Computed values

With PET-OMAD-S+D3(BJ) (machine-learned potential), we obtain for GaGeSbSe [P3m1] (remark: doubtful: it relaxed to a cell whose proportions differ from the given one's by over 8%) a shear modulus (Hill average) of 25.10 GPa, a Young's modulus (Hill average) of 62.46 GPa, an elastic constant C11 of 93.75 GPa, an elastic constant C12 of 26.04 GPa, an elastic constant C13 of 24.27 GPa and an elastic constant C33 of 48.51 GPa. Calculations on Fe substituting for Cu in CoCuSn4 [P4/mmm] (1 in 4) with r²SCAN yield a density of states within about 0.4 eV of the Fermi level of 0.460 states/eV per atom. Calculations on AsBiPt [P213] with r²SCAN yield a formation energy of -0.38 eV/atom. Experiment gives undoped Rb2TeBr6 (Fm-3m) an optical gap of 2.19 eV (optical). With GGA-PBEsol, we obtain for I substituting for Br (1-fold site) in Rb2TeBr6 [I4/m] (1 in 24) a calculated widest gap near the Fermi level of 1.902 eV and a calculated gap between filled and empty levels of 1.902 eV. With HSE12s, we obtain for the AlMo2(10-11) surface [P-3m1] (8.8 Å thick film) (remark: doubtful: it includes the strain energy of another functional's geometry) a surface energy of 2.73 J/m2. With r²SCAN, we obtain for a neutral La-on-Mg antisite defect (La_{Mg}) (next to 4 La, 4 Mg and 6 Zn) in La2Mg3Zn3 [R3m] (cell size N_atoms = 32) a density of states within about 0.4 eV of the Fermi level of 0.468 states/eV per atom. With vdW-DF-C09, we obtain for the LuO2Rb(11-20) surface [P63/mmc] (6.8 Å thick film) an ionization energy of 2.67 eV. With DFT-LDA, we obtain for Zn substituting for Ge in Ni2Ge [P63/mmc] (1 in 12) a density of states within about 0.4 eV of the Fermi level of 0.578 states/eV per atom. With HSE, we obtain for HfSb2 [I4/mcm] a density of states within about 0.2 eV of the Fermi level of 0.178 states/eV per atom. Calculations on Ba2SrHf2O7 [I4/mmm] with r²SCAN yield a lattice constant a of 4.145 Å and a lattice constant c of 21.68 Å. Calculations on the CoMnO4(1 1 0) surface [Imma] (8.0 Å thick film) with r²SCAN (remark: doubtful) yield a mean distance to the nearest neighbour of 1.812 Å, a distance between the film's outermost nuclei of 6.471 Å and a shortest distance between two atoms of 1.709 Å. With r²SCAN, we obtain for Bi2MnSc3Zr3 [P-62m] a net magnetic moment of 0.22 μB/atom. With r²SCAN, we obtain for a substitutional Mn impurity at the Nb site (Mn_{Nb}) (12-fold site) in Be2Nb3 [P4/mbm] (1 out of 18) a lattice constant a of 6.455 Å, a lattice constant c of 3.354 Å, a mean distance from the doped site to its 12 nearest neighbours of 2.753 Å and a change in volume per atom of -1.871 %. Calculations on Y5AsSb4 [I4/mmm] with GGA-PBEsol yield a lowest optical phonon at the zone centre (negative if imaginary) of 38.17 cm⁻¹. Calculations on a (101)-oriented film of GaRuSr (roughly 8 angstroms thick, using the ordered phase's crystallographic axes, outermost gallium atoms replaced by germanium) with GGA-PBEsol yield a density of states within about 0.2 eV of the Fermi level of 0.833 states/eV per atom. Calculations on a substitutional Sn impurity at the Ta site (Sn_{Ta}) in a sheet of PtSe6Ta2 (1 out of 6) with r2SCAN+SOC (remark: doubtful) yield a work function of 5.51 eV.